{"compound": "NaTlCl3", "space_group": "Fm-3m, no. 225", "method": "GGA-PBEsol", "atomic volume [Å³ per atom]": 32.5}
{"compound": "PbSnO2Te", "space_group": "I4mm", "method": "MACE-MPA-0 (machine-learned potential)", "atomic volume [Å³ per atom]": 20.6}
{"compound": "V3Pb", "space_group": "P6_3/mmc, no. 194", "method": "GGA-PBEsol", "atomic volume [Å³ per atom]": 15.7, "lab value": "V3Pb (Pm-3n): volume = 15.04 Å³/atom (diffraction)"}
{"compound": "Hf2ZrTiO8", "space_group": "R3m, no. 160", "system": "at a pressure of 8 GPa", "method": "r²SCAN+D3(BJ)-ATM", "atomic volume [Å³ per atom]": 10.1}